formula; symmetry; method; volume [Å³ per atom]; measured
TiNiCuAl; #216; PBEsol; 13; -
hcp cobalt metal; #194; r2SCAN; 11; volume 11.08 Å³/atom (diffraction)
RbKCuAuCl₂Br₄; #119; PBEsol; 29; -
ordered Sc₂Te₀.₇₅Se₂.₂₅; #5; PBEsol; 24; -
silver(II) trifluoromethanesulfonate; #2; rVV10; 14; volume 13.86 Å³/atom (293 K, diffraction)
Rh5NiAl4; P4/mmm; MACE-MPA-0 (machine-learned potential); 13; -
MgZr₂Ti; #123; PBEsol; 21; -
CaAgP; #189; MACE-MPA-0+D3(BJ) (machine-learned potential); 19; volume 19.93 Å³/atom (diffraction)